compound & symmetry & case & functional & mean atomic volume [Å³/atom] & expt. \\
\hline
TiZrS$_{2}$Se$_{2}$ & P3m1 & - & SevenNet-0+D3(BJ) (machine-learned potential) & 20.9 & - \\
CdPbSe$_{2}$ & Cm & - & rev-vdW-DF2 & 27.5 & - \\
AlMoTiC & P-3m1 & under biaxial strain of +1% in the (0001) plane & PET-OMat-S (machine-learned potential) & 13.9 & - \\
MnCdSeTe & Cm & - & SevenNet-l3i5 (machine-learned potential) & 30.7 & - \\
Ni$_{2}$CoHfSi$_{4}$ & Pm & -1% [100] uniaxial strain & MACE-MPA-0 (machine-learned potential) & 13.3 & - \\
GaY$_{5}$N$_{6}$ & P-6m2 & - & LDA & 15.5 & - \\
ScTa & P4/mmm & - & PBEsol & 19.5 & - \\
Au$_{2}$NaLa$_{3}$O$_{6}$ & C2/m & - & MACE-MPA-0 (machine-learned potential) & 19.8 & - \\
Nb4AsP3 & C2 & +2% uniaxial strain along [010] & PET-OMAD-S (machine-learned potential) & 16.1 & - \\
galena (PbS) & Fm-3m & - & optB86b-vdW & 26.3 & volume 26.06 Å³/atom (250 K, diffraction) \\
GaPdLiF$_{6}$ & P-31c & under biaxial strain of -1% in the (0001) plane & PET-OMat-S (machine-learned potential) & 11.8 & - \\
Ca$_{2}$KRbF$_{6}$ & Fm-3m & +3% [001] uniaxial strain & PET-OMat-S (machine-learned potential) & 18.6 & - \\
CoRuSi$_{4}$ & R-3m & at a pressure of 5 GPa & PBEsol & 13.3 & - \\
Ni$_{2}$Pd$_{2}$GeSi$_{3}$ & Pm & - & PBE & 14.1 & - \\
MoWO$_{6}$ & P4/n & -0.75% [100] uniaxial strain & PET-OMat-S (machine-learned potential) & 14.0 & - \\
CoNi2Si6 & I4/mmm & - & PBE & 13.1 & - \\
Pd$_{2}$Si & P6$_{3}$/mmc & at a pressure of 16 GPa & PBEsol & 12.9 & Pd2Si (P-62m) at ambient pressure: volume 13.94 Å³/atom (diffraction) \\
wurtzite GaP & P63mc & - & CHGNet 0.3.0 (machine-learned potential) & 20.8 & GaP (F-43m): volume 20.24 Å³/atom (diffraction) \\
Ga$_{2}$CaSrH$_{2}$F$_{8}$ & I4/mmm & under biaxial strain of -2% in the (100) plane & PBEsol & 12.9 & - \\
AlB$_{3}$As$_{4}$ & P-6m2 & - & MACE-MPA-0+D3(BJ) (machine-learned potential) & 21.4 & - \\
Ga8P7As & R3 & +2% biaxial strain in the (0001) plane & SevenNet-l3i5 (machine-learned potential) & 19.9 & - \\
CuNiRh & I4mm & under biaxial strain of +2% in the (001) plane & PET-OMat-S (machine-learned potential) & 12.5 & - \\
rock-salt GaN & Fm-3m & - & LDA & 9.3 & GaN (P63mc): volume 11.52 Å³/atom (diffraction) \\
SnSi7 & P-43m & -1% biaxial strain in the (001) plane & PBE & 21.9 & - \\